DFT results

DFT-PBE predicts that ordered Ba0.5Sr0.5HfO3 (space group P4/mmm) (P4/mmm ordered phase, 33% dissimilar pairs) has a volume of 14.5 Å³ per atom.
LAK gives BaPbZr2O6 (space group P4/mmm) a volume of 15.0 Å³ per atom.
MACE-MPA-0 (machine-learned potential) predicts that rock salt YbTe has a volume of 31.8 Å³ per atom. As measured, YbTe (Fm-3m) has a volume of 32.25 Å³/atom (diffraction).
DFT-r2SCAN predicts that rock salt CdTe has a volume of 28.0 Å³ per atom. As measured, CdTe (F-43m) has a volume of 34.01 Å³/atom (diffraction).
MACE-MPA-0 (machine-learned potential) gives MnP (space group P63/mmc) (remark: not the ground state; doubtful: it relaxed to a cell whose proportions differ from the given one's by over 8%) a volume of 11.3 Å³ per atom. As measured, MnP (Pnma) has a volume of 12.34 Å³/atom (diffraction).
DFT (LDA) predicts that ordered In0.25Ga0.75Sb0.75As0.25 (space group P3m1) has a volume of 28.2 Å³ per atom.
PET-OMAD-S (machine-learned potential) gives NiHgAs (space group P4/nmm) (pressurized to 1.5 GPa) a volume of 16.6 Å³ per atom.
MACE-MPA-0 (machine-learned potential) gives MnCd3Te4 (space group Pmm2) a volume of 35.8 Å³ per atom.
DFT-PBE predicts that LaFe4P12 (space group Im-3) has a volume of 14.1 Å³ per atom. Experiment gives LaFe4P12 (Im-3) a volume of 14.13 Å³/atom (diffraction).
DFT-PBE gives AuCa2N (space group Fm-3m) (pressurized to 10 GPa) a volume of 17.4 Å³ per atom. Experiment gives AuCa2N (Cmcm) at ambient pressure a volume of 19.89 Å³/atom (diffraction).
SevenNet-l3i5+D3(BJ) (machine-learned potential) predicts that HfGeO4 (space group P2/c) has a volume of 12.2 Å³ per atom. Experiment gives HfGeO4 (I41/a) a volume of 10.34 Å³/atom (diffraction).
DFT-PBE gives ordered Cd0.25Zn0.75O (space group P3m1) ((0001) biaxial strain, ε = -1.5%) a volume of 13.2 Å³ per atom.
LAK predicts that HgS (space group P3121) (pressurized to 4 GPa) has a volume of 21.9 Å³ per atom. Experimentally, HgS (P3221) at ambient pressure has a volume of 23.55 Å³/atom (diffraction).
PBE+U gives Tl2Fe2F7 (space group Imma) a volume of 16.4 Å³ per atom.
SevenNet-0+D3(BJ) (machine-learned potential) gives Ti2ZrPb3O9 (space group Cmmm) a volume of 13.1 Å³ per atom.
DFT (LDA) predicts that Li6In5Al (space group P3m1) (at 5 GPa) has a volume of 16.5 Å³ per atom.
PBE+D3(BJ) predicts that ReSSe (space group P-3m1) has a volume of 17.9 Å³ per atom.
GFN1-xTB (tight binding) gives GeSi4 (space group C2/m) a volume of 22.4 Å³ per atom.
DFT-PBEsol gives MgZn (space group P63/mmc) (+2% biaxial strain in the (0001) plane) a volume of 17.8 Å³ per atom.
DFT-PBEsol gives RuO2 (space group P42/mnm) ((001) biaxial strain, ε = -2.4%) a volume of 10.0 Å³ per atom. When unstrained RuO2 (P42/mnm) is measured, the volume is 10.46 Å³/atom (diffraction).
DFT (LDA) gives IrTi3Si4 (space group Pm) (-3% uniaxial deformation along [001]) a volume of 13.7 Å³ per atom.
DFT-PBEsol gives CuNa2P (space group Cmcm) (-1.2% uniaxial deformation along [100]) a volume of 19.1 Å³ per atom. Experimentally, unstrained CuNa2P (Cmcm) has a volume of 20.05 Å³/atom (diffraction).
GFN1-xTB (tight binding) gives Ge2Si (space group P3m1) a volume of 23.5 Å³ per atom.
DFT-r2SCAN gives NbZr3N4 (space group Imma) a volume of 11.7 Å³ per atom.
MACE-MPA-0+D3(BJ) (machine-learned potential) gives TiSc2CaO6 (space group Imm2) a volume of 12.2 Å³ per atom.
DFT-r2SCAN predicts that Mo2WN3 (space group Cmc21) has a volume of 10.0 Å³ per atom.
PBE+D3(BJ) gives SnMoSSe3 (space group P3m1) a volume of 21.4 Å³ per atom.
SevenNet-l3i5 (machine-learned potential) predicts that AlAuSbCl (space group R3m) (pressurized to 1.5 GPa) has a volume of 23.3 Å³ per atom.
DFT-PBE predicts that Ir2B3 (space group C2/m) (+0.75% uniaxial deformation along [001]) has a volume of 10.2 Å³ per atom.
rev-vdW-DF2 predicts that ordered AlTe0.5Se0.5 (space group P-6m2) has a volume of 28.2 Å³ per atom.
DFT-PBE predicts that wurtzite CuCl (-3% uniaxial deformation along [11-20]) has a volume of 19.8 Å³ per atom. Experiment gives unstrained CuCl (P63mc) a volume of 21.25 Å³/atom (diffraction).
SevenNet-0 (machine-learned potential) gives Mo5W2N7 (space group P-6m2) ((0001) biaxial strain, ε = -1.5%) a volume of 10.1 Å³ per atom.